First-principles data

C4 Si3 V1 in Cm was studied in r²SCAN, where its magnetic moment per atom equals 0.12 μB per atom.

Within LDA, Ag1 Cu1 P1 S4 in I-4 (-4.5% biaxial strain in the (001) plane) is found to have an average volume per atom of 19.7 Å³/atom.

Hf2 Se8 Sn1 Zr1 in P3m1 (+3.6% shear strain between [11-20] and [0001]) was studied in optB88-vdW, where its strain energy per atom equals 0.947 meV/atom and its τ equals 0.329 GPa.

SnPtS3Se in Cm (+2% uniaxial strain along [001]) was studied in HSE06+D3(BJ), where its calculated Eg equals 1.10 eV.

AgZnAsS4 in I-4 was studied in GGA-PBEsol, where its static dielectric constant κ equals 11.3.

Within HSE, Li3IrO4 in Cmmm (remark: not the ground state) is found to have a largest single-site spin moment (m_max) of 0.943 μB.

Pb6SeSTe4 in C2/m was studied in GGA-PBEsol, where its VRH shear modulus G equals 27.94 GPa, its polycrystalline Young's modulus (Hill) equals 70.27 GPa, its Γ-point frequency of the computational cell's topmost phonon branch equals 165.1 cm-1, its formation energy referenced to the P-3m1 phases of Pb₃SeTe₂ and Pb₃STe₂ equals 0.857 meV/atom, its polycrystalline Poisson's ratio ν (Hill average) equals 0.257 and its longitudinal wave velocity of the polycrystalline aggregate equals 3.212 km/s.

Experiment gives Cd1 Pt2 Zn1 (P4/mmm) a volume of 15.22 Å³/atom (diffraction). Within HSE, Cd1 Pt2 Zn1 in Pmmm is found to have an average volume per atom of 15.7 Å³/atom.

Within PBEsol+SOC, Mn1 Pt1 in Pmma (remark: not the ground state) is found to have a magnetic moment per atom of 2.14 μB per atom.

Al6 Cu1 Rh1 in Fm-3m was studied in SCAN, where its average volume per atom equals 14.3 Å³/atom.

Within HSE12, NaLaVO4 in P4/nmm (-2.25% uniaxial strain along [001], other dimensions held) (remark: not the ground state) is found to have a largest single-site spin moment (m_max) of 0.770 μB, a strain energy per atom of 3.390 meV/atom and a uniaxial normal stress (compression negative) of -3.927 GPa.

In experiments on H1 Li1 (Fm-3m), the volume is 8.16 Å³/atom (diffraction). H1 Li1 in R3m was studied in LDA, where its average volume per atom equals 7.8 Å³/atom.

Ag1 As1 Li2 S4 in I-42m was studied in r²SCAN (remark: without LO-TO splitting), where its highest Γ-point phonon frequency equals 397 cm-1.

F4 Rb2 V1 in I4/mmm (+0.5% biaxial strain in the (001) plane) was studied in HSE, where its a-axis length equals 4.210 Å, its lattice parameter c equals 13.91 Å, its volumetric mass density equals 4.013 g/cm³, its average nearest-neighbor distance ⟨dNN⟩ equals 2.304 Å, its shortest V–neighbor distance in the first coordination shell equals 2.086 Å and its maximum first-shell bond length around vanadium equals 2.105 Å.

Within PET-OMat-S (machine-learned potential), Co1 Cu2 In2 in P3m1 (at 16 GPa) (remark: without LO-TO splitting) is found to have a highest Γ-point phonon frequency of 270 cm-1.

Ca1 H2 S2 in P-3m1 was studied in PBEsol+D3(BJ), where its average volume per atom equals 17.5 Å³/atom.

Within GGA-PBEsol, Cd1 Pb3 Se4 in C2/m (-2.25% biaxial strain in the (010) plane, other dimensions held) (remark: doubtful) is found to have an average electronic part of the relative permittivity of 20.55 and a directionally averaged long-wavelength refractive index of 4.533.

Within PET-OMAD-S (machine-learned potential), B3 C1 Hf2 in Imm2 is found to have an incompressibility of 244 GPa.

Within HISS, Ag2 Pd1 Pt1 in F222 is found to have a calculated Eg of 0.00 eV.

Al1 As1 In2 P2 in P-3m1 was studied in PET-OMAD-S (machine-learned potential), where its VRH shear modulus G equals 37.48 GPa, its polycrystalline Young's modulus (Hill) equals 97.25 GPa, its elastic stiffness c11 equals 130.9 GPa, its elastic stiffness c12 equals 51.82 GPa, its elastic stiffness c13 equals 57.28 GPa and its elastic stiffness c33 equals 125.6 GPa.

Ag1 Au1 F6 in P312 was studied in SevenNet-0 (machine-learned potential), where its incompressibility equals 28 GPa.

Re3 S6 Te2 Ti1 in P3m1 was studied in r2SCAN+D3(BJ), where its volumetric mass density equals 7.446 g/cm³, its average nearest-neighbor distance ⟨dNN⟩ equals 2.449 Å, its a-axis length equals 3.277 Å, its lattice parameter c equals 25.27 Å and its mean bond length between the Re site and its 6 nearest neighbours equals 2.505 Å.

Within r²SCAN, B3 Ca4 La1 O10 in Cm (at 5 GPa) (remark: without LO-TO splitting) is found to have a highest Γ-point phonon frequency of 1368 cm-1.

Ca1 S1 Se1 in Cmcm was studied in HSEsol, where its calculated lowest direct band-gap energy E_dir equals 1.601 eV.

Within LDA, Mg1 Ni2 Ta1 in P4/mmm is found to have an average volume per atom of 14.0 Å³/atom.

Within optPBE-vdW, hcp Cd (remark: doubtful) is found to have an average electron speed at the Fermi level of 11.22 10⁵ m/s.

CdZn3Se3Te in R3m was studied in r²SCAN, where its directionally averaged hole effective mass (harmonic mean) equals 0.275 m_0.

Cu1 La1 Mg1 P2 in P3m1 was studied in r2SCAN+SOC, where its E_f equals -1.06 eV atom⁻¹.

Cr5 Ta3 in P4/mmm was studied in HISS+SOC, where its average volume per atom equals 13.9 Å³/atom.

Within WC, Hg1 Mg1 S2 in R-3m (+0.5% biaxial strain in the (0001) plane) is found to have a strain energy per atom of 0.287 meV/atom and an average in-plane stress (tensile positive) of 0.381 GPa.

Within GGA-PBEsol, Co1 Cu2 Ni3 Sn2 in Fmmm is found to have a volumetric mass density of 9.775 g/cm³, an average nearest-neighbor distance ⟨dNN⟩ of 2.590 Å, an a-axis length of 7.079 Å, a unit cell dimension b of 7.562 Å, a lattice parameter c of 7.610 Å and a mean Ni–neighbor distance (12 nearest neighbors) of 2.623 Å.

Within HSE12s, Mo1 Na2 O2 S2 in C2/c is found to have an average volume per atom of 21.6 Å³/atom.